Compound, Symmetry, Case, Theory, Remark, Result, measured
FeSi-type chromium monosilicide, -, -, r2SCAN+D4, -, energy of formation -0.21 eV/atom, formation enthalpy = -53.6 kJ/mol
InYBa2Te5, Cmc21, on the r2SCAN+rVV10 structure, "G0W0 and the Wannier-Mott model, for the lowest exciton, which may be dark or indirect", with the binding by the Wannier–Mott model, calculated optical gap 1.75 eV, "band gap = 1.36 eV (powder, diffuse reflectance)"
rocksalt strontium selenide, -, -, rVV10, -, TO phonon at Γ 133 cm⁻¹, zone-centre TO phonon = 141 cm⁻¹
Au2Nb, P6/mmm, -, r2SCANh, -, volume 17.1 Å³/atom, volume = 16.69 Å³/atom (diffraction)
cesium tin iodide, Pnma, on the r2SCAN+rVV10 structure, "G0W0 and the Wannier-Mott model, for the lowest exciton, which may be dark or indirect", it relaxed far from the starting structure; with the binding by the Wannier–Mott model, calculated optical gap 1.51 eV, -
B1 strontium telluride, -, -, r2SCAN+D4, -, elastic constant C33 86.2 GPa; elastic constant C44 16.4 GPa; elastic constant C66 16.4 GPa, -
kyawthuite (bismuth antimonate), -, -, revPBE, without LO-TO splitting, top optical phonon 698 cm-1, "highest zone-centre phonon = 783 cm⁻¹ (powder, Raman)"
hexagonal CrH, P63/mmc, -, r2SCANh, -, lattice constant a 2.906 Å; lattice constant c 4.674 Å, a = 2.727 Å (hcp)
Na2ZnGe2Se6, I4/mcm, -, r2SCANh, -, volume 26.5 Å³/atom, "volume = 25.62 Å³/atom (293 K, diffraction)"
GaMnFe2, Fm-3m, -, vdW-DF2, -, volume 12.2 Å³/atom, -
perovskite europium manganite, -, -, r2SCAN+U, -, volume 11.4 Å³/atom, volume = 11.67 Å³/atom (diffraction)
1T-VSe2, P-3m1, -, LAK, -, volume 22.7 Å³/atom, -
perovskite barium zirconium sulfide, -, on the r2SCAN+rVV10 structure, G₀W₀@HSE06, -, calculated band gap 2.24 eV, "band gap = 1.92 eV (single crystal, 295 K, band-to-band photoluminescence)"
La2S3, Pnma, -, rVV10, -, calculated least direct gap 1.04 eV, "La2S3 (γ, Th3P4-defect structure, I-43d): optical gap = 2.8 eV"
InBa3S4Cl, I4/mcm, -, revPBE, -, lattice constant a 8.569 Å; lattice constant c 14.669 Å, "a = 8.361, c = 14.381 Å (296 K, diffraction)"
cyanospinel potassium tetracyanomercurate, -, -, r2SCAN+D4, -, energy of formation 0.00 eV/atom, formation enthalpy = -32.2 kJ/mol
cobalt phosphorus trisulfide, C2/m, -, rVV10, -, lattice constant a 5.831 Å; lattice constant b 10.096 Å; lattice constant c 6.466 Å; cell angle β 107.83 degrees, "a = 5.844, b = 10.127, c = 6.562 Å (monoclinic C2/m, diffraction, on the paper's own axes)"
Ba4Ru3O10, Cmce, -, SCAN, -, lattice constant a 5.772 Å; lattice constant b 13.254 Å; lattice constant c 13.076 Å, "a = 5.776, b = 13.271, c = 13.083 Å (single crystal, 295 K, single-crystal X-ray diffraction, on the paper's own axes)"
rubidium iron molybdate, P-3m1, -, r2SCAN+rVV10, -, spin moment of Fe 3.93 μB, RbFeMo2O8 (P-3): ordered moment = 3.9 μB (for Fe)
sodium oxide, Fm-3m, -, revTPSS, -, energy of formation -1.20 eV/atom, "formation enthalpy = -414.22 kJ/mol, or -1.431 eV/atom (298.15 K)"
orthorhombic lithium gallium selenide, -, -, DFT (PBEsol), -, energy of formation -0.88 eV/atom, -
α-quartz germanium dioxide, P3121, -, DFT (PBE), -, calculated least direct gap 3.31 eV, "band gap = 6.6 eV (hexagonal, quartz type)"
cubic barium zirconate, Pm-3m, -, r2SCAN+D3, -, electronic permittivity 4.48, electronic permittivity = 4
bcc tantalum, -, -, PBE+D3, -, elastic constant C33 284 GPa; elastic constant C44 82.2 GPa; elastic constant C66 82.2 GPa, "C44 = 82 GPa (single crystal, 300 K)"